Computed values

formula, symmetry, case, functional, remark, result, measured
zinc-blende AlAs, "F-43m, no. 216", "+1.5% uniaxial strain along [111], other dimensions held", GFN1-xTB (tight binding), -, strain energy E_s 1.696 meV/atom; uniaxial stress (tension positive) 1.678 GPa, -
CaMgSi, Pnma, "+2.4% uniaxial strain along [001], other dimensions held", PET-OMat-S+D3(BJ) (machine-learned potential), without LO-TO splitting, highest-frequency Γ mode without LO–TO splitting 295 cm-1, -
L12 Al3Ti, "Pm-3m, no. 221", -, PET-MAD-S 1.6 (machine-learned potential), -, bulk elastic modulus 96 GPa, Al3Ti (I4/mmm): bulk modulus 97 GPa (ultrasonic pulse echo)
hexagonal AlGaSc2O6, "P-6m2, no. 187", -, PBE, -, harmonic average of the effective mass of holes over crystal directions 1.163 m_e, -
tetragonal TiZrPb2O6, "P4mm, no. 99", +2.4% biaxial strain in the (001) plane, r2SCAN, -, lattice parameter a 4.110 angstrom; unit cell dimension c 8.211 angstrom; ρ 7.775 g/cm^3; mean NN distance 2.093 angstrom; minimum first-shell distance around O 1.784 angstrom; distance from oxygen to the furthest atom in its first coordination sphere 2.109 angstrom, -
trigonal Al5Ga5C6N2, "P3m1, no. 156", -, PBEsol, -, lattice parameter a 3.305 angstrom; unit cell dimension c 22.25 angstrom; ρ 4.604 g/cm^3; mean NN distance 1.946 angstrom, -
monoclinic VMoTa2C4, "C2/m, no. 12", +2% biaxial strain in the (001) plane, r2SCAN, -, calculated band gap 0.00 eV, -
monoclinic Cr2TiHfN4, "P2/m, no. 10", -, PBEsol, -, net magnetic moment μ 0.51 μ_B/atom, -